DFT results

Formula	Symmetry	Case	Theory	Remark	Result	measured
321 MAX phase Nb3CAs2	-	-	DFT (PBE)	-	bulk modulus 189 GPa	-
Ba4Mn2Nb2O11	I4/mmm, #139	element: O, temperature: 1200, vacancies: 0	PET-OMat, by classical dynamics	-	activation energy of O's diffusion in the perfect crystal, in dynamics under a universal potential 0.74 eV	-
TbPt2B	P6222, #180	-	DFT (PBE)	4f moments left out	net moment 0.00 μB/atom	-
Hg2PdPtTe4	P-3m1, #164	-	r2SCAN meta-GGA	-	bulk modulus 25 GPa	-
Cs3Bi7	R3, #146	-	DFT (PBE)	-	volume 55.9 Å³/atom	-
dirhodium trioxide	P3m1, #156	-	r2SCAN meta-GGA	-	energy of formation -0.69 eV/atom	Rh2O3 (phase not stated): formation enthalpy = -383 kJ/mol, or -0.7939 eV/atom (298 K)
Mg3TaO3F5	Pmm2, #25	-	r2SCAN meta-GGA	-	energy of formation -3.55 eV/atom	-
BaTi2SnO6	I4mm	-	r2SCAN meta-GGA	-	net moment 0.00 μB/atom	-
Zr3TiNi2	Fmm2	-	r2SCAN meta-GGA	-	net moment 0.12 μB/atom	-
Cs2CdMnF6	Fm-3m, #225	-	r2SCAN meta-GGA	-	energy of formation -2.86 eV/atom	-
Cs5Ni4O9	Immm, #71	-	r2SCAN meta-GGA	-	energy of formation -1.25 eV/atom	-
PtGa2MoO6	Cmmm, #65	-	HSE06 hybrid DFT	-	calculated band gap 0.58 eV	-
TlW2O6	Ima2, #46	-	r2SCAN meta-GGA	-	energy of formation -2.07 eV/atom	-
Mg3Au	Pm-3m, #221	-	DFT (PBEsol)	-	volume 18.8 Å³/atom	Mg3Au (P-3c1): volume = 19.73 Å³/atom (diffraction)
cesium trichlorochromate(II)	C2/c, #15	-	r2SCAN+U	-	volume 28.8 Å³/atom	CsCrCl3 (P63mc): volume = 28.38 Å³/atom (diffraction)
Ru2As	Pnma, #62	compare: mixture	DFT (PBEsol)	-	volume in PBEsol 13.68 Å³ per atom; formation energy in PBEsol -0.092 eV per atom	-